DFT results

We ran PET-OMat-S+D3(BJ) (machine-learned potential) on triclinic I5Nb (P-1) (P = 6 GPa) and found that its mean atomic volume is 30.0 A^3/atom.

We ran r²SCAN on cubic S2Ti (Fd-3m) (-0.8% [001] uniaxial strain) and found that its mean atomic volume is 19.6 A^3/atom. When unstrained S2Ti (C2/m) is measured, the volume is 39.12 Å³/atom (diffraction).